Task: estimate the DFT (r2SCAN) result for HfN (hafnium nitride) [#194].
Answer: density of states within about 0.2 eV of the Fermi level 0.252 states/eV per atom

Task: estimate the v2-sregTM result for BPd₆Sc₂ [#225] (remark: doubtful: the average over energy may be far from the value at the Fermi level itself, and can even change the other way).
Answer: density of states within about 0.2 eV of the Fermi level 0.706 states/eV per atom

Q: What does SOGGA give for Mn2CoIn [F-43m] (remark: doubtful)?
A: The density of states within about 0.2 eV of the Fermi level is 0.570 states/eV per atom, the mean Fermi velocity is 1.748 10⁵ m/s, the spin polarisation near the Fermi level is 13.24 % and the largest spin moment on one atom is 3.108 μB.

Task: estimate the DFT (PBEsol) result for Ag₆GeIn [#69].
Answer: density of states within about 0.2 eV of the Fermi level 0.296 states/eV per atom

Task: estimate the DFT-LDA result for GeMn₃ [#221] (uniaxial strain ε = +3% along [001]).
Answer: density of states within about 0.2 eV of the Fermi level 1.181 states/eV per atom, mean Fermi velocity 1.875 10⁵ m/s, spin polarisation near the Fermi level 63.57 % and largest spin moment on one atom 1.564 μB
When unstrained GeMn3 (hexagonal, breathing kagome, P63/mmc) is measured, the ordered moment is 2.2 μB (for Mn, 10 K, polarized neutron diffraction).

Q: What does MS2 give for Ga₅LaSc₄ [#123]?
A: The density of states within about 0.2 eV of the Fermi level is 0.461 states/eV per atom.

Q: What does PBEsol+SOC give for MnRh [#51] (remark: not the ground state; doubtful)?
A: The density of states within about 0.2 eV of the Fermi level is 0.985 states/eV per atom.

Q: What does SOGGA give for gamma-CuTi (sheared by +0.75% between the [110] and [001] axes)?
A: The density of states within about 0.2 eV of the Fermi level is 0.600 states/eV per atom, the mean Fermi velocity is 3.909 10⁵ m/s, the energy relative to the unstrained cell is 0.237 meV/atom and the shear stress is 0.746 GPa.

Task: estimate the r2SCAN-L result for BaCd₂Rh₃ [#191].
Answer: density of states within about 0.2 eV of the Fermi level 1.160 states/eV per atom

Q: What does revTPSS give for AlO₃Ru [#221] (remark: doubtful)?
A: The density of states within about 0.2 eV of the Fermi level is 0.746 states/eV per atom.

Q: What does rev-vdW-DF2 give for 1T-tungsten disulfide?
A: The density of states within about 0.2 eV of the Fermi level is 0.405 states/eV per atom, the mean Fermi velocity is 4.368 10⁵ m/s, the shear modulus (Hill average) is 36.78 GPa, the Young's modulus (Hill average) is 90.00 GPa, the energy relative to the trigonal prismatic (2H) structure is 290.6 meV/atom and the Poisson's ratio (Hill average) is 0.224.
As measured, WS2 (P63/mmc) has a Young's modulus of 302.4 GPa (monolayer).

Task: estimate the r2SCAN+rVV10 result for TaPdTe4 [Cm] (+1% biaxial strain in the (100) plane, other dimensions held).
Answer: density of states within about 0.2 eV of the Fermi level 0.548 states/eV per atom, energy relative to the unstrained cell 1.971 meV/atom and mean in-plane stress, positive in tension 1.164 GPa

Q: What does DFT (PBEsol) give for Cr₃Ti₅ [#123] (in the unit cell of V₅Cr₃)?
A: The density of states within about 0.2 eV of the Fermi level is 1.549 states/eV per atom.

Task: estimate the DFT (PBEsol) result for AsIn₃P₂ [#71].
Answer: density of states within about 0.2 eV of the Fermi level 0.537 states/eV per atom

Q: What does hybrid DFT (HSE06) give for GePbSi [#164] (remark: doubtful)?
A: The density of states within about 0.2 eV of the Fermi level is 0.330 states/eV per atom.

Q: What does DFT-LDA give for Ag₂Mg₃Pt [#123]?
A: The density of states within about 0.2 eV of the Fermi level is 0.320 states/eV per atom.